Calculated properties

lead iodide (PbI2) (space group Pn-3m, no. 224) / r2SCAN / electronic permittivity by r2SCAN 5.45; vs observed: PbI2 (P-3m1): electronic permittivity = 7.2 (single crystal, in the basal plane, 300 K, spectroscopic ellipsometry)
Cs2CdCl2F2 (space group I4/mmm) / r2SCAN+rVV10 / net magnetic moment 0.0 μB/atom
Ta2CSe2 (space group P-3m1, no. 164) / r2SCAN+rVV10 / density 10.21 g/cm³ / energy above competing phases -67 meV/atom / cohesive energy 6.83 eV/atom / states at Fermi level 0.16 per eV per atom
rubidium germanium bromide (RbGeBr3) (space group R-3c, no. 167) / r2SCAN+rVV10 / formation energy -1.2 eV/atom
TaSeS (space group P3m1) / r2SCAN+rVV10 / net magnetic moment 0.0 μB/atom
Na2KB3O6 (space group Cc, no. 9) / r2SCAN / lowest optical vibration at Γ 72 cm⁻¹
PtMgNd2O6 (space group P21/c, no. 14) / r2SCAN / mean linear thermal expansion at 300 K in the full quasi-harmonic approximation by r2SCAN 7.3 10⁻⁶/K / share of the positive part of the expansion at 300 K that modes with a negative Grüneisen parameter cancel, by r2SCAN 0.0 %
CsCuTe (space group P63/mmc) / r2SCAN+rVV10 / static dielectric constant 9
Sc3CSb (space group Pm-3m) / r2SCAN / volume 18 Å³/atom
LaK2O2 (space group P-3m1, no. 164) / PBE / volume 26 Å³/atom
CsBrF2 (space group P4/mmm, no. 123) / r2SCAN / density 3.91 g/cm³ / cohesive energy 2.81 eV/atom
Al4AuRh (space group I41/amd, no. 141) / r2SCAN / formation energy -0.6 eV/atom
ordered Ga0.5Al0.5Se (space group R3m, no. 160) / r2SCAN+rVV10 / formation energy -0.8 eV/atom
ordered Hf0.5Zr0.5Cl3 (space group P-31m, no. 162) / r2SCAN+rVV10 / formation energy -2.1 eV/atom
Be2GeO4 (space group P-1, no. 2), temperature: 300, bands: hse06, carriers: electrons, doping: 19 / phonons at Γ and the response to a field (r2SCAN) / static permittivity, as AMSET was given it 6.9 / polar phonon's effective energy 82 meV
KIBr2Cl2 (space group Ima2, no. 46) / r2SCAN+rVV10 / formation energy -0.9 eV/atom
HfGe (space group Cmcm) / r2SCAN / density 10.90 g/cm³ / energy above competing phases 40 meV/atom / cohesive energy 5.81 eV/atom / states at Fermi level 0.33 per eV per atom
HfCuLiS3 (space group Cmc21, no. 36) / r2SCAN / volume 19 Å³/atom
ordered GeAs0.5P0.5 (space group Pnma, no. 62) / r2SCAN+D4 / calculated band gap of a free layer 1.63 eV
CaSn2 (space group Cmcm) / r2SCAN / density 5.55 g/cm³ / energy above competing phases 121 meV/atom / cohesive energy 3.30 eV/atom / states at Fermi level 0.56 per eV per atom
ZnSi2O5 (space group Cccm) / r2SCAN / formation energy -2.7 eV/atom
KSbCl4 (space group Cmc21, no. 36) / HSE06 / calculated least direct gap 1.63 eV
TcScCaH6 (space group F-43m, no. 216) / PBEsol, quasi-harmonic to first order / mean linear thermal expansion at 300 K by PBEsol 24.8 10⁻⁶/K / mean Grüneisen parameter at 300 K by PBEsol 2.37
Re5Mo6Cs9O40 (space group P2, no. 3), spin-restricted / r2SCAN / formation energy -2.1 eV/atom
GaBa2O3F (space group I4mm, no. 107) / r2SCAN+rVV10 / calculated least direct gap 3.47 eV
lutetium niobate (LuNbO4) (space group I41/amd, no. 141) / r2SCAN / calculated band gap 4.5 eV
K5AuAs2 (space group P63/mmc) / HSE06 / calculated band gap 1.1 eV
YCuIn (space group P-62m) / r2SCAN / spin polarisation of the current, negative for the minority spin 0.0 %
Hg5H2ClF2 (space group C2/m, no. 12) / r2SCAN+rVV10 / formation energy -0.7 eV/atom
Al2SrH2 (space group P-3m1, no. 164) / PBEsol / logarithmic mean energy of the phonons that couple 22.2 meV / product of λ and the phonons' mean square energy 160 meV²
stannite ZnCu2SiTe4 / r2SCAN / density 5.71 g/cm³ / energy above competing phases 8 meV/atom / cohesive energy 3.11 eV/atom; vs observed: density = 5.77 g/cm³ (stannite, 300 K, X-ray)
SnCs2P2 (space group Ibam, no. 72) / HSE06 / calculated band gap 2.1 eV